Task: estimate the r²SCAN result for BeB2N2 in P3m1.
Answer: mean atomic volume 6.5 Å³/atom

Q: What does r2SCAN+rVV10 give for BaPbI in P4/nmm?
A: The mean atomic volume is 39.1 Å³/atom.

Task: estimate the GGA-PBEsol result for La3Th in Pm-3m.
Answer: mean atomic volume 32.3 Å³/atom

Task: estimate the GGA-PBEsol result for Sr2As in I4/mmm.
Answer: mean atomic volume 31.6 Å³/atom

Task: estimate the r²SCAN result for CuNi3O4 in I4/mmm.
Answer: mean atomic volume 9.1 Å³/atom

Task: estimate the r2SCAN+rVV10 result for NaAsS2 in Cc.
Answer: mean atomic volume 23.0 Å³/atom
In the lab, NaAsS2 (P21/c) shows a volume of 23.00 Å³/atom (diffraction).

Q: What does r2SCAN+rVV10 give for ZrTi(CN2)N2 in P3m1?
A: The mean atomic volume is 11.5 Å³/atom.

Q: What does r2SCAN+D4 give for WMoO6 in P21/m?
A: The mean atomic volume is 13.7 Å³/atom.

Task: estimate the GGA-PBEsol result for Ti2CrFe4Be in P4/mmm.
Answer: mean atomic volume 11.0 Å³/atom

Q: What does r2SCAN+D4 give for demicheleite-(Br) (bismuth thiobromide)?
A: The mean atomic volume is 27.8 Å³/atom.
As measured, it has a volume of 26.00 Å³/atom (diffraction).

Task: estimate the r²SCAN result for Ag3SbPo4 in I-42m.
Answer: mean atomic volume 36.3 Å³/atom

Q: What does r²SCAN give for NaMg2Au in Fm-3m?
A: The mean atomic volume is 19.4 Å³/atom.

Q: What does r²SCAN give for Rb2LiScCl6 in Fm-3m?
A: The mean atomic volume is 25.7 Å³/atom.

Q: What does r²SCAN give for CaMgAg in Pnma?
A: The mean atomic volume is 24.8 Å³/atom.

Q: What does r²SCAN give for IrSb2 in P21/c?
A: The mean atomic volume is 22.4 Å³/atom.

Q: What does GGA-PBE give for BaPt3B2 in P6/mmm?
A: The mean atomic volume is 15.3 Å³/atom.

Task: estimate the r²SCAN result for Hf2BeSiTe in P-6m2.
Answer: mean atomic volume 17.8 Å³/atom

Q: What does r²SCAN give for Nb5Te4 in I4/m (treated as non-magnetic)?
A: The mean atomic volume is 23.9 Å³/atom.
In experiments on Nb5Te4 (I4/m), the volume is 21.63 Å³/atom (diffraction).

Q: What does r²SCAN give for PmTiSbO6 in P312?
A: The mean atomic volume is 13.1 Å³/atom.

Task: estimate the optB86b-vdW result for indium oxide chloride in Pmmn.
Answer: mean atomic volume 19.8 Å³/atom

Task: estimate the r²SCAN result for silver(I) hexafluoroarsenate in R-3 (treated as non-magnetic).
Answer: mean atomic volume 14.0 Å³/atom

Q: What does r²SCAN give for Cu2As3P in R-3?
A: The mean atomic volume is 16.8 Å³/atom.

Task: estimate the r²SCAN result for Nd2TiN2S2 in Fmm2.
Answer: mean atomic volume 17.0 Å³/atom

Q: What does r2SCAN+rVV10 give for Y4HgTe3 in Pm-3m?
A: The mean atomic volume is 28.7 Å³/atom.